{"formula": "LaMnO3", "sg": "Pnma", "xc": "DFT-HSE06", "calculated Eg (direct) [eV]": 2.99, "mass density [g cm⁻³]": 6.52, "expt.": "density = 6.84 g/cm³"}
{"formula": "Hf2TiO6", "sg": "Pca21", "xc": "r2SCANh", "calculated Eg (direct) [eV]": 4.56, "calculated energy gap including spin-orbit interaction [eV]": 4.47, "mass density [g cm⁻³]": 8.50, "energy above the convex hull of competing phases [meV/atom]": 26}
{"formula": "HgB2Se2", "sg": "P-3m1", "xc": "r2SCANh", "calculated Eg (direct) [eV]": 1.68, "mass density [g cm⁻³]": 6.52, "energy above the convex hull of competing phases [meV/atom]": 81}
{"formula": "BaPd2O3", "sg": "I41/amd", "xc": "DFT-HSE06", "calculated Eg (direct) [eV]": 3.01}
{"formula": "Ga2GeAs2", "sg": "Imm2", "xc": "DFT-HSE06", "calculated Eg (direct) [eV]": 1.22}
{"formula": "LaSiBO5", "sg": "Pc", "xc": "DFT-HSE06", "calculated Eg (direct) [eV]": 6.91, "mass density [g cm⁻³]": 4.53, "energy above the convex hull of competing phases [meV/atom]": 113}
{"formula": "PbSb3OSe4F", "sg": "C2/m", "xc": "HSE06+D3", "calculated Eg (direct) [eV]": 1.24, "mass density [g cm⁻³]": 6.67}
{"formula": "Ba2LaAgHf4O12", "sg": "Pm", "xc": "DFT-HSE06", "calculated Eg (direct) [eV]": 5.11}
{"formula": "CuAl3Sb2Te2", "sg": "Pmc21", "xc": "DFT-HSE06", "calculated Eg (direct) [eV]": 1.66, "calculated energy gap including spin-orbit interaction [eV]": 1.47}
{"formula": "La3AlPo6", "sg": "Cmc21", "xc": "DFT-HSE06", "calculated Eg (direct) [eV]": 1.56}
{"formula": "hexagonal perovskite Ba5Nb4O15", "xc": "DFT-HSE06", "calculated Eg (direct) [eV]": 4.17, "expt.": "smallest direct gap = 3.9 eV (powder, diffuse reflectance)"}
{"formula": "Sc2S3", "sg": "Cmc21", "xc": "HSEsol", "calculated Eg (direct) [eV]": 2.67, "mass density [g cm⁻³]": 2.97, "energy above the convex hull of competing phases [meV/atom]": 19, "expt.": "Sc2S3 (Fddd): band gap = 2.8 eV; Sc2S3 (orthorhombic, Fddd): density = 2.96 g/cm³ (powder, x-ray diffraction)"}